First-principles data

## ScTi2B2O2 in R-3m, no. 166
r²SCAN+rVV10 results
volume: 9.6 Å³/atom

## Lu3ZnC in Pm-3m
PBEsol results
volume: 20.4 Å³/atom

## KAl(CN2)2 in I4/mcm, no. 140
r²SCAN results
volume: 16.5 Å³/atom

## HgZn(SeCN)4 in I-4, no. 82
r²SCAN results
volume: 22.2 Å³/atom
experiment: volume 21.32 Å³/atom (293 K, diffraction)

## Dy3BiGe3S12 in P1, no. 1
r²SCAN results
volume: 22.0 Å³/atom

## KTlSn2O3 in Cm, no. 8
r²SCAN results
volume: 21.9 Å³/atom

## ZrBeB in P-6m2, no. 187
r²SCAN results
volume: 11.8 Å³/atom

## PdAsP in Cc
r²SCAN results
volume: 18.4 Å³/atom

## Rb2SnO2 in P2_12_12_1, no. 19
r²SCAN+rVV10 results
volume: 23.6 Å³/atom
experiment: volume 24.10 Å³/atom (diffraction)

## BiSbIBr in C2/m, no. 12
r²SCAN+rVV10 results
volume: 37.3 Å³/atom

## Zr3B4C in R-3m, no. 166
r²SCAN results
volume: 11.0 Å³/atom

## PrGaSb2 in C222_1, no. 20
r²SCAN+rVV10 results
volume: 26.9 Å³/atom

## UMoO6 in R3
r²SCAN+rVV10 results
volume: 13.9 Å³/atom
experiment: UMoO6 (P21/c): volume 16.21 Å³/atom (diffraction)

## rhombohedral PbZrO3 in R3m, no. 160
r²SCAN results
volume: 14.7 Å³/atom
experiment: PbZrO3 (Pbam): volume 14.25 Å³/atom (300 K, diffraction)

## Sr4OI3Br3 in P6_3mc, no. 186
r²SCAN results
volume: 32.6 Å³/atom

## PtZnGe in R-3m, no. 166
PBEsol results
volume: 17.2 Å³/atom